First-principles data

At the PW91 level, PdSe2 (space group Pa-3, cubic) (uniaxial [111] strain of -1%) shows a density of states within about 0.4 eV of the Fermi level of 0.563 states/eV per atom.
According to PBE+D3(BJ), Sn4S3Se2Te3 (space group Pm) has a density of states within about 0.4 eV of the Fermi level of 0.289 states/eV per atom.
According to DFT (PBEsol), TiTaO4 (space group P-421m, tetragonal) (-2.25% equibiaxial strain in (001)) has a density of states within about 0.4 eV of the Fermi level of 0.524 states/eV per atom, a spin polarisation near the Fermi level of 47.27 %, a largest spin moment on one atom of 0.551 μB, an energy relative to the unstrained cell of 13.72 meV/atom and a mean in-plane stress, positive in tension of -8.604 GPa.
According to DFT (LDA), Ti5Ge3 (space group P63/mcm, hexagonal) has a density of states within about 0.4 eV of the Fermi level of 0.741 states/eV per atom.
According to DFT (r2SCAN), HgBa2Ca2Zn3O8 (space group P4/mmm, tetragonal) has a density of states within about 0.4 eV of the Fermi level of 0.121 states/eV per atom.
According to MS2, AuCuSn2 (space group P-3m1, trigonal) has a density of states within about 0.4 eV of the Fermi level of 0.322 states/eV per atom.
At the DFT (r2SCAN) level, NbPCl (space group P-6m2, hexagonal) shows a density of states within about 0.4 eV of the Fermi level of 0.606 states/eV per atom.
According to AM05, CdMn2O3 (space group C2/m, monoclinic) (ISPIN = 1) has a density of states within about 0.4 eV of the Fermi level of 1.039 states/eV per atom.
At the DFT (PBE) level, TiWCN (space group P3, trigonal) shows a density of states within about 0.4 eV of the Fermi level of 0.356 states/eV per atom.
At the DFT (PBE) level, ScNb2VB4 (space group P1, triclinic) shows a density of states within about 0.4 eV of the Fermi level of 0.455 states/eV per atom and an energy relative to the Amm2 order of -18.01 meV/atom.
At the rev-vdW-DF2 level, ZnIn2P2Br2 (space group R3m, rhombohedral) shows a density of states within about 0.4 eV of the Fermi level of 0.295 states/eV per atom.
At the DFT (PBE) level, ferberite (FeWO4) shows a density of states within about 0.4 eV of the Fermi level of 0.454 states/eV per atom, a spin polarisation near the Fermi level of -99.81 % and a largest spin moment on one atom of 3.557 μB. Experimentally, it has an ordered moment of 4.75 μB (for Fe, 30 K, neutron powder diffraction).